Computed values

Mg3Cd2Zn3O8 (space group P3m1) (uniaxial strain ∥ [1-100]: +3%) was studied in HSE06@PBE, where its calculated E_g equals 2.1 eV.
ordered Ga0.75Al0.25N (space group Cm) (same cell size and shape as In3AlN4) was studied in GGA-PBE, where its calculated E_g equals 0.9 eV. As measured, Ga0.75Al0.25N (alloy, amorphous) has an optical gap of 4.1 eV (film, from transmission cutoff near 300 nm, UV-visible transmission).
Within HSE, Cu2InAlO4 (space group P-3m1) is found to have a calculated E_g of 2.0 eV.
LaBiAl2O6 (space group P42/mcm) ((001)-plane biaxial strain: -2%) was studied in r²SCAN, where its calculated E_g equals 3.3 eV.
Ag3AuI4 (space group P3m1) ((0001)-plane biaxial strain: -1.5%) was studied in PBE0@PBE, where its calculated E_g equals 2.5 eV.
K3OCl (space group Pm-3m) was studied in GLLB-SC, where its calculated E_g equals 4.7 eV.
Within GW (G0W0@PBE), Cs2PtC2 (space group P-3m1) is found to have a calculated E_g of 1.7 eV.
orthorhombic SiSe2 ((001)-plane biaxial strain: +0.75%) was studied in r²SCAN+rVV10, where its calculated E_g equals 2.0 eV. In experiments on unstrained SiSe2 (phase not stated), the band gap is 2.4 eV.
Ga2AlB3N6 (space group R3) was studied in HSE06@PBE, where its calculated E_g equals 3.5 eV.
Ge3C5 (space group Cm) (at 1.5 GPa) was studied in PBE0@PBE (remark: doubtful: the step to a band edge, which was taken from another method's bands, may not hold here), where its calculated E_g equals 1.4 eV.
Within GGA-PBE, a sheet of Sb2Te3 is found to have a calculated E_g of 0.7 eV.
Within revPBE, VNbC2 (space group P-6m2) ((0001)-plane biaxial strain: -2%) is found to have a calculated E_g of 0.0 eV.
A 2D form of Ge3S2Se4 was studied in GGA-PBEsol, where its calculated E_g equals 0.0 eV.
Within GLLB-SC, ordered In0.5Ga0.5N (space group P-4m2) (uniaxial strain ∥ [100]: +2%) is found to have a calculated E_g of 0.8 eV. In experiments on In0.5Ga0.5N (alloy, wurtzite, P63mc), the band gap is 1.75 eV (film, 295 K, optical absorption).
Within HSE06@PBE, Ga3AlB2N6 (space group Cm) is found to have a calculated E_g of 4.1 eV.
ordered Sn0.25Ge0.75 (space group P-6m2) ((0001)-plane biaxial strain: +2%) was studied in B3PW91 (remark: doubtful), where its calculated E_g equals 0.3 eV.
Na6SiWO8 (space group P2) was studied in r²SCAN, where its calculated E_g equals 3.4 eV.
Within GGA-PBEsol, YNbN2S (space group P-6m2) (uniaxial strain ∥ [0001]: +1%) (remark: doubtful: the gap is so narrow that the bands may be crossed or inverted) is found to have a calculated E_g of 0.1 eV.
zinc-blende AlP (space group F-43m) was studied in GW (G0W0@PBE), where its calculated E_g equals 2.4 eV. Measurements on AlP (F-43m) find a band gap of 2.45 eV (zincblende, 298 K, indirect).
Within LDA, Pb6S5Se (space group C2/m) is found to have a calculated E_g of 0.0 eV.
Within HSE06@PBE, Pb2CdI6 (space group P3m1) is found to have a calculated E_g of 2.6 eV.
Within PBE0@PBE, Ge4SSe2Te (space group Cm) is found to have a calculated E_g of 1.9 eV.
ZnTiO3 (space group Pm-3m) (external pressure of 8 GPa) was studied in MS2, where its calculated E_g equals 0.0 eV. In the lab, ZnTiO3 (R-3) at ambient pressure shows a band gap of 3.06 eV.
Within HSE06@PBE, Ge2Bi2Te5 (space group Cm) (uniaxial strain ∥ [010]: -3%) is found to have a calculated E_g of 0.8 eV.
Within GGA-PBEsol, Mn3Se2Te (space group P3m1) is found to have a calculated E_g of 0.0 eV.
KLaC2O6 (space group Cm) was studied in HSE06@PBE (remark: doubtful), where its calculated E_g equals 7.6 eV.
Within PBE0, chalcopyrite ZnSnAs2 is found to have a calculated E_g of 1.2 eV. When ZnSnAs2 (I-42d) is measured, the band gap is 0.7 eV (polycrystal, thermal gap from Arrhenius slope of high-temperature conductivity).
Within LAK, SnSi7 (space group Amm2) is found to have a calculated E_g of 0.7 eV.
Zn2SSe (space group P3m1) (+2.4% biaxial strain in the (0001) plane, other dimensions held) was studied in HSE06@PBE, where its calculated E_g equals 2.4 eV.
Within r²SCAN, ordered Sn0.25Ge0.75S (space group Pm) is found to have a calculated E_g of 1.1 eV. Experimentally, Sn0.25Ge0.75S (Pnma) has a band gap of 1.4 eV (nanostructure, diffuse reflectance).
SiGe (space group Pmma) (+1.8% shear strain between [010] and [100]) was studied in GGA-PBE, where its calculated E_g equals 0.2 eV. Experiment gives Si0.5Ge0.5 (alloy, amorphous) an optical gap of 1.43 eV (film, hydrogenated a-Si,Ge:H, about 50 at.% Ge, magnetron sputtered, Tauc plot).
Within PBEsol0, Zn5S2Se2Te (space group I-4m2) is found to have a calculated E_g of 2.8 eV.